Simulation summary

Sc2OSe2 [Pnma], temperature: 300, mass of: Se, mass: 35.0 by Boltzmann equation in r2SCAN, with Se's mass set to 35 -> orientation-averaged phonon thermal conductivity at 300 K from the Boltzmann transport equation using r²SCAN and a modified mass for one element 5.47 W/m-K, largest eigenvalue of κ_lat (r2SCAN, phonon BTE, T = 300 K, one element's mass altered) 8.45 W/m-K, r2SCAN BTE phonon thermal conductivity κph in the direction of poorest heat conduction at 300 K, with one element assigned a different mass 3.80 W/m-K, ratio of maximum to minimum directional lattice thermal conductivity at 300 K from the Boltzmann transport equation with r2SCAN and an altered atomic mass for one element 2.23, isotopically pure average lattice thermal conductivity at 300 K (r2SCAN, BTE, one element's mass changed) 5.52 W/m-K, mean relative phonon linewidth at 300 K (BTE, r2SCAN, one element's mass changed) 1.66 %
trigonal BaMg2Bi2 [P-3m1] by r2SCAN+rVV10 -> magnetic moment 0.00 Bohr magnetons per atom
alpha-potassium nitrate [Pnma] by strained cells' levels (r2SCAN, without spin-orbit coupling) -> hole deformation potential 0.9 eV
(10-17) rhombohedral TlGe3SbTe5 surface [R3m] by r2SCAN+rVV10 -> E_surf 0.38 J/m²
tetragonal SrCu2O2 [I4_1/amd], temperature: 300 by HSE06 -> phonon thermal conductivity along c at 300 K from Boltzmann transport calculations with the HSE06 hybrid functional 2.44 W/m-K
tetragonal CaCo2O4 [I4_1/a] by Boltzmann equation in r2SCAN+U+rVV10 (remark: without scattering by spins) -> lattice thermal conductivity along the least conductive direction at 300 K (BTE, r2SCAN+U) 5.38 W/m-K, κL,max/κL,min at 300 K from the r²SCAN+U phonon BTE 1.56, average lattice thermal conductivity at 300 K (dispersion-corrected r2SCAN+U) 6.4 W/m-K
(101) tetragonal TiVAl2 surface [P4/mmm] by r2SCAN -> E_vac − EF 4.15 eV
orthorhombic ZrSnS3 [Pnma] by HSE06+D3 -> calculated Eg 1.28 eV; vs measured: band gap = 1.21 eV (powder, optical measurement)
defect chalcopyrite cadmium gallium selenide [I-4] by Boltzmann equation in r2SCAN+rVV10 -> wave-like tunneling fraction of the lattice thermal conductivity at 300 K from the Boltzmann transport equation with r2SCAN 1.05 %, lattice thermal conductivity anisotropy ratio κ_max/κ_min at 300 K (BTE, r2SCAN) 1.19, worst-direction phonon thermal conductivity kph at 300 K (Boltzmann transport, r2SCAN) 4.49 W/m-K, r2SCAN Boltzmann-equation mean phonon linewidth relative to frequency at 300 K 0.95 %, average lattice thermal conductivity at 300 K from the Boltzmann transport equation with r2SCAN 4.77 W/m-K
rhombohedral KSn4Se8 [R-3m] by r2SCAN -> calculated Eg 0.00 eV
cubic ordered MgSe0.75S0.25 [P-43m] by DD-RSH-CAM with spin-orbit coupling -> calculated Eg 4.59 eV
rhombohedral CaCu4P2 [R-3m] by r2SCAN -> average volume per atom 14.7 A^3/atom
HoNiGe3 [Cmmm] by r2SCAN -> formation energy per atom -0.60 eV/atom
orthorhombic TiGeO4 [Cmmm] by r2SCAN with independent particles and HSE06's gap -> νd 23.2, polarization anisotropy of the absorption onset 0.57 eV, ε∞ (IPA) 4.81, photovoltaic efficiency limit for an absorber thickness of 500 nm 0.9 %, linear absorption coefficient at a wavelength of 589 nm 0.00 per μm
orthorhombic BaTm2NiO5 [Pnma] by r2SCAN -> formation energy per atom -3.15 eV/atom
Co7Pd6 [R-3m] by r2SCAN -> largest atomic magnetic moment 2.13 Bohr magnetons, saturation magnetic polarisation Js 1.08 T, magnitude of the spin polarisation P at the Fermi energy 67 %